Q: What does r2SCAN shifted to the HSE06 gap give for Na3LiNp2O6 (space group P-1)?
A: The RI at 589 nm (vibration direction 20° from a) is 1.80, the index of refraction at 589 nm along a principal axis tilted 7° from b is 1.96 and the 589 nm refractive index for polarization 35° off the c-axis is 1.99.

Task: estimate the HSE06 result for monoclinic Cs2CoBr4 (space group P21/m).
Answer: maximum absolute local magnetic moment on Co (atomic-sphere integration) 2.60 μ_B

Task: estimate the r2SCAN result for Zr2TiNi (space group P4mm) (remark: metallic, and in good metals electrons carry most of the heat).
Answer: electronic thermal conductivity at 300 K from the Wiedemann–Franz law (PBEsol) 10 W/m-K, ratio of bulk to shear moduli (K/G) 3.05, longitudinal speed of sound 5.05 km/s, transverse sound velocity 2.41 km/s, mean acoustic wave velocity 2.71 km/s, Debye temp. 308 K and minimum phonon thermal conductivity 0.80 W/m-K

Task: estimate the r2SCAN result for orthorhombic HfIr6Al5 (space group Immm).
Answer: cell volume per atom 14.2 Å3/atom

Task: estimate the r2SCAN result for triclinic NbSbO4 (space group P-1).
Answer: nearest-neighbour Nb–O distance 1.79 Å and nearest-neighbour Sb–O distance 2.00 Å

Q: What does r2SCAN give for orthorhombic SrIn3Sn (space group Cmcm)?
A: The nearest-neighbour In–Sn distance is 2.81 Å, the NN In–In separation is 2.94 Å and the nearest-neighbour Sr–In distance is 3.79 Å.

Q: What does r2SCAN give for monoclinic BeAs2 (space group C2/c)?
A: The mean Bader charge on beryllium atoms is 1.56 e and the mean Bader charge on arsenic atoms is -0.78 e.

Task: estimate the r2SCAN + spin-orbit coupling result for Sr3GeO5 (space group I4cm).
Answer: spin-splitting energy ΔE (VB) 0.00 meV and CB spin splitting 0.00 meV

Q: What does r2SCAN give for orthorhombic Pd3InSb2 (space group Cmcm)?
A: The imaginary dielectric function ε2 (interband only) at 0.5 eV is 96, the imaginary dielectric function ε2 (interband only) at 0.75 eV is 51, the imaginary dielectric function ε2 (interband only) at 1 eV is 39, the imaginary dielectric function ε2 (interband only) at 1.25 eV is 32, the imaginary dielectric function ε2 (interband only) at 1.5 eV is 23 and the imaginary dielectric function ε2 (interband only) at 2 eV is 15.

Q: What does r2SCAN give for B19 Ti2NiCu (space group Pmm2)?
A: The average Bader volume of Ti is 10.7 Å3, the average Bader volume of Ni is 17.0 Å3 and the average Bader volume of Cu is 16.4 Å3.

Q: What does r2SCAN+rVV10 give for LiIn2GeBr5 (space group Cmc21)?
A: The EFG tensor eigenvalue Vzz for Li is 0.067 ×10²¹ V/m², the (Vxx − Vyy)/Vzz at the Li site is 0.04, the Li quadrupolar coupling magnitude is 0.065 MHz, the maximum lithium nuclear quadrupole resonance (NQR) frequency is 0.033 MHz, the EFG tensor eigenvalue Vzz for Ge is -3.20 ×10²¹ V/m² and the (Vxx − Vyy)/Vzz at the Ge site is 0.33.

Task: estimate the r2SCAN+rVV10 result for monoclinic GeIrS4 (space group C2/m).
Answer: E_form -0.38 eV/atom

Task: estimate the r2SCAN result for rhombohedral Mn4Co8Ge3Si (space group R-3m).
Answer: cell volume per atom 11.3 Å3/atom

Q: What does r2SCAN give for tetragonal YCoIrSi2 (space group I-4m2)?
A: The ρ × λ (worst axis) is 20.4 ×10⁻¹⁶ Ω m².

Task: estimate the r2SCAN result for monoclinic Sr2CaYS4 (space group P2/m).
Answer: imaginary dielectric function ε2 (interband only) at 0.5 eV 0.13, imaginary dielectric function ε2 (interband only) at 0.75 eV 0.06, imaginary dielectric function ε2 (interband only) at 1 eV 1.7, imaginary dielectric function ε2 (interband only) at 1.25 eV 0.79, imaginary dielectric function ε2 (interband only) at 1.5 eV 0.46 and imaginary dielectric function ε2 (interband only) at 2 eV 0.33

Q: What does r2SCAN+U give for tetragonal plutonium oxide chloride (space group P4/nmm)?
A: The cell volume per atom is 18.5 Å3/atom.
Measurements on it find a volume of 18.22 Å³/atom (diffraction).